Simulation summary

We ran rev-vdW-DF2 on HfSi in #63 (fixed TiSi cell) and found that its density of states within about 0.2 eV of the Fermi level is 0.227 states/eV per atom and its mean Fermi velocity is 5.871 10⁵ m/s. When AgInSnSe₄ in #82 is calculated with r2SCAN meta-GGA, the volume is 28.7 Å³/atom. We ran r2SCAN+rVV10 on Co2Al2Si in P-3m1 (-1% uniaxial strain along [0001]) and found that its volume is 12.5 Å³/atom. We ran r2SCAN meta-GGA on BaCdO2 in Pnma (on the lattice of SrCdO2) (remark: without LO-TO splitting) and found that its highest zone-center phonon is 554 cm-1. We ran DFT (PBEsol) on ordered Cd₀.₅Hg₀.₅Se₀.₅Te₀.₅ in #156 and found that its lowest optical phonon at the zone centre (negative if imaginary) is 21.21 cm⁻¹. When CaSrMgMoO₆ in #216 is calculated with HSE06 hybrid DFT, the electron effective mass is 1.05 m_e. We ran DFT (PBEsol) on Hg2OS in Cm and found that its volume is 20.1 Å³/atom. When SrOs2O6 in P-31m is calculated with r2SCAN meta-GGA, the lattice constant a is 5.305 Å, the lattice constant c is 5.129 Å, the density is 7.493 g/cm³, the mean distance to the nearest neighbour is 2.012 Å and the mean distance from Os to its 6 nearest neighbours is 1.946 Å. When 4H-SiC (biaxially strained by +1% in the (101̄0) plane) is calculated with Tersoff (force field), the volume is 10.3 Å³/atom. Measurements on unstrained SiC (R3m) find a volume of 10.36 Å³/atom (diffraction). We ran r2SCAN+D3(BJ) on 1T-SnS₂ and found that its lowest optical phonon at the zone centre (negative if imaginary) is 209.4 cm⁻¹ and its lattice thermal conductivity across the c axis at 300 K is 16.38 W/(m K). Experiment gives SnS2 (P-3m1) a thermal conductivity of 3.45 W/(m K) (nanostructure, 16 nm, in the basal plane, 295 K, microfabricated thermoelectric measurement platform). We ran MS0 on C40 VSi2 in P6222 (-1% biaxial strain in the (11-20) plane) and found that its density of states within about 0.2 eV of the Fermi level is 0.509 states/eV per atom, its energy relative to the unstrained cell is 3.712 meV/atom and its mean in-plane stress, positive in tension is -5.163 GPa. When Sr₂MgS₃ in #164 (fixed Ca₂MgS₃ cell) is calculated with M06-2X, the calculated band gap is 5.27 eV. When Mg2Rh in C2/c is calculated with r2SCAN+SOC, the density of states within about 0.2 eV of the Fermi level is 0.436 states/eV per atom. We ran vdW-DF-C09 on Mo3WIr2Cu2 in C222 and found that its density of states within about 0.4 eV of the Fermi level is 0.955 states/eV per atom. When CCl₂F₂ in #43 (at 1.5 GPa) is calculated with HSE06+D3(BJ), the calculated band gap is 7.36 eV. We ran PET-OMAD-S (machine-learned potential) on KNaIn2I4 in P2/m and found that its shear modulus (Hill average) is 5.51 GPa, its Young's modulus (Hill average) is 14.71 GPa, its Poisson's ratio (Hill average) is 0.336, its longitudinal speed of sound in a polycrystal is 2.289 km/s, its transverse speed of sound in a polycrystal is 1.139 km/s and its elastic Debye temperature is 112.1 K. When YGaAl₃N₅ in #44 is calculated with revTPSS, the electron effective mass is 0.30 m_e. When La2Cu2Zn in Immm is calculated with DFT-LDA (remark: doubtful: it includes the strain energy of another functional's geometry), the formation energy is -0.16 eV/atom. When TiWGe in #107 is calculated with DFT (PBEsol), the formation energy is -0.26 eV/atom. We ran r2SCAN meta-GGA on InB₃As₂Sb₂ in #115 (remark: without LO-TO splitting) and found that its highest zone-center phonon is 613 cm-1. We ran PET-OMAD-S (machine-learned potential) on ordered In₀.₅Al₀.₅P₀.₂₅Sb₀.₅As₀.₂₅ in #5 (fixed Ga₂Al₂PSb₂As cell) (remark: without LO-TO splitting) and found that its highest zone-center phonon is 454 cm-1. We ran r2SCAN meta-GGA on LuGaO3 in Imma (remark: doubtful) and found that its hole mass (harmonic mean over directions) is 1.316 m_e. When NaLiCdO₂ in #12 is calculated with HSE06 hybrid DFT, the lowest optical phonon at the zone centre (negative if imaginary) is 52.47 cm⁻¹. We ran DFT (PBEsol) on RhPdAs in #216 and found that its bulk modulus is 188 GPa.